DFT results

Cr₂RhIr (Cmmm, orthorhombic) was studied in DFT-r2SCAN, where its V_zz(Ir) equals -7.74 ×10²¹ V/m², its η of the EFG at Ir equals 0.72, its size of the Ir NMR quadrupolar coupling C_Q equals 153 MHz and its highest Ir NQR frequency equals 82.7 MHz.
Within r²SCAN+U, BaMnAsO6 (P312) is found to have a Ba RMS displacement per axis at 298 K of 0.096 Å, a Mn RMS displacement per axis at 298 K of 0.077 Å, an As RMS displacement per axis at 298 K of 0.078 Å and an O RMS displacement per axis at 298 K of 0.094 Å.
Within r²SCAN+U, CaMn₅O₇ (P2₁/m, monoclinic) is found to have a hull distance of 36 meV/atom and a D_calc of 4.86 g cm⁻³.
Within DFT-r2SCAN, La₅PtIn₂ (Pbam, orthorhombic) is found to have a V_zz(Pt) of 35.5 ×10²¹ V/m² and a η of the EFG at Pt of 0.15.
Within r²SCAN with spin–orbit coupling, CB electrons in BaTi₆O₁₃ (P1̄, triclinic) (remark: The electrons are so heavy that they may hop rather than move in bands, which the calculation assumes) is found to have a largest ratio of power factor to scattering time at 600 K of 11 ×10¹⁰ W/(m K² s) and a largest ratio of power factor to scattering time at 900 K of 11 ×10¹⁰ W/(m K² s).
Within r²SCAN with HSE06 band edges, a Cl-on-O substitution in LaNbO₄ (I4₁/a, tetragonal) (remark: further charges may be stable) is found to have a classical NMP hole-capture barrier (initial charge state 0) of 2.71 eV.
Within r²SCAN+rVV10, AuSb2 (P-3m1) is found to have a V_zz(Au) of 4.03 ×10²¹ V/m², a η of the EFG at Au of 0.00, a size of the Au NMR quadrupolar coupling C_Q of 53.2 MHz and a highest Au NQR frequency of 26.6 MHz.
Within r²SCAN with spin–orbit coupling, Mn₂RuTe₆ (P3̄1m, trigonal) is found to have a magnetic anisotropy constant K of -4.20 MJ/m³ and a magnetocrystalline anisotropy energy of -3.0 meV per magnetic atom.
Within DFT-HSE06, a Ca-on-Hf substitution in O-Hf glass (33.3 at.% Hf, balance O) (remark: this method failed its lab check; a learned potential made the glass) is found to have a standard deviation of the (0/-1) charge transition level above the VBM across sites of 0.36 eV, a standard deviation of the (-1/-2) charge transition level above the VBM across sites of 0.22 eV and a standard deviation of the (0/-2) charge transition level above the VBM across sites of 0.20 eV.
Within r²SCAN+rVV10, the Au(111)/B-ended TiB₂(0001) (aluminium diboride structure) interface is found to have a work of adhesion (capped at twice the metal surface energy) of 2.83 J/m2.
OsTc₂O₈ (P3̄m1, trigonal) was studied in r²SCAN+rVV10, where its V_zz(Os) equals -3.52 ×10²¹ V/m², its η of the EFG at Os equals 0.00, its size of the Os NMR quadrupolar coupling C_Q equals 73.2 MHz and its highest Os NQR frequency equals 36.6 MHz.
Within r²SCAN+rVV10, Ag₃PO₄(100) on a Pb₂ZrTiO₆(110) [perovskite (100)] substrate is found to have an interface dipole barrier of 0.37 eV.
C15 MgCu₂ was studied in r²SCAN+rVV10, where its elastic stiffness constant C33 equals 151 GPa, its elastic stiffness constant C44 equals 50.1 GPa and its elastic stiffness constant C66 equals 50.1 GPa. Experimentally, it has a C44 of 42.3 GPa.
Ba₄PdN (C2/m, monoclinic) was studied in r²SCAN+rVV10, where its Ba 5d projected DOS at the Fermi level (states/eV per Ba atom) equals 0.45, its Pd 4d projected DOS at the Fermi level (states/eV per Pd atom) equals 0.028 and its N 2p projected DOS at the Fermi level (states/eV per N atom) equals 0.15.
Ba2LaRh (P4/nmm) was studied in DFT-r2SCAN, where its V_zz(La) equals 4.83 ×10²¹ V/m², its η of the EFG at La equals 0.00, its size of the La NMR quadrupolar coupling C_Q equals 24.0 MHz, its highest La NQR frequency equals 5.15 MHz, its V_zz(Rh) equals 3.50 ×10²¹ V/m² and its η of the EFG at Rh equals 0.00.
CoSb3 (Im-3) was studied in revTPSS, where its ΔE_f equals -0.20 eV atom⁻¹. Experiment gives it a formation enthalpy of -0.17 eV/atom (298 K, thermochemical tables).
ScMo6S8 (P1) was studied in DFT-r2SCAN, where its stiffness matrix element C26 equals -2.7 GPa.
TbTe(100) on a Pd₇Se₄(010) substrate was studied in r²SCAN+rVV10, where its work of separation (WoS) equals 2.24 J/m2 and its work function difference (film minus the substrate) equals -1.69 eV.
Within r²SCAN with HSE06 band edges, an Y-on-Ba substitution in Ba₂LaTaO₆ (P2₁/c, monoclinic) (remark: further charges may be stable) is found to have a (+1/0) donor level below the conduction band of 0.37 eV.
The 197Au Mössbauer spectrum of Au₂MnGe (Pmma, orthorhombic) was studied in DFT-r2SCAN, where its electric quadrupole splitting at the gold nucleus equals 2.02 mm/s, its V_zz(Au) equals 17.7 ×10²¹ V/m² and its η of the EFG at Au equals 0.68.
A Se monovacancy in BiCuPdSe₃ (P2₁2₁2₁, orthorhombic) (site 4a at 0.23 0.13 0.91) was studied in DD-RSH-CAM (remark: further charges may be stable), where its (+2/0) transition level above the valence band equals 0.27 eV and its (+2/0) transition level below the conduction band equals 0.77 eV.
Within DFT-r2SCAN, Rb3Hg2ZnF9 (P-3m1) is found to have a V_zz(Hg) of -0.83 ×10²¹ V/m², a η of the EFG at Hg of 0.00, a size of the Hg NMR quadrupolar coupling C_Q of 7.81 MHz and a highest Hg NQR frequency of 3.90 MHz.
Within HSE06 with spin–orbit coupling, BaCuScSe3 (Cmcm) is found to have a S (undoped, 600 K) of -50 μV/K.
Within r²SCAN with HSE06 band edges, Si on V's site in AgMgVO4 (Pnma) (remark: further charges may be stable) is found to have a (0/-1) acceptor level above the valence band of 1.05 eV and a (0/-1) acceptor level below the conduction band of 2.76 eV.
CaSO₄ (P6₄22, hexagonal) (at 300 K) was studied in DFT-r2SCAN, where its κ_ph ∥ c equals 3.8 W/mK. Experimentally, CaSO4 (anhydrite, Cmcm) has a thermal conductivity of 5.4 W/(m K) (293 K).
MgAu4 (I4/m) was studied in DFT-r2SCAN, where its V_zz(Au) equals -5.53 ×10²¹ V/m² and its η of the EFG at Au equals 0.91.
Cs₄Au₂Te (I4̄2d, tetragonal) was studied in DFT-r2SCAN, where its V_zz(Au) equals 1.78 ×10²¹ V/m² and its η of the EFG at Au equals 0.88.
Positive charge carriers (holes) in Cd₂SnSiAs₄ (I4̄2m, tetragonal) was studied in HSE06 with spin–orbit coupling, where its Seebeck coefficient at room temperature and a carrier concentration of 1e+18 cm⁻³ equals 235 μV/K, its Seebeck coefficient at room temperature and a carrier concentration of 1e+19 cm⁻³ equals 205 μV/K, its Seebeck coefficient at room temperature and a carrier concentration of 1e+20 cm⁻³ equals 120 μV/K and its Seebeck coefficient at room temperature and a carrier concentration of 1e+21 cm⁻³ equals 52 μV/K.
Within DFT-r2SCAN, Fe3VSe4 (P-4) is found to have a Weiss temperature of 27 K.
Ge4SeS3 (Pm) was studied in r²SCAN+rVV10 shifted to the HSE06 gap, where its direct absorption coefficient at 589 nm equals 27 per μm.
A Nb-on-Mo substitution in double perovskite Sr₂MgMoO₆ (I4/m, tetragonal) (in the growth that favours it most) was studied in r²SCAN with HSE06 band edges, where its formation energy (charge 0, Fermi level at VBM) equals 1.29 eV and its formation energy (charge -1, Fermi level at VBM) equals 2.23 eV.
CrFe₂Ir₉ (P4/mmm, tetragonal) was studied in r²SCAN with spin–orbit coupling, where its m_orb(Cr) for M ∥ [110] equals 0.034 μ_B and its m_orb(Fe) for M ∥ [110] equals 0.096 μ_B.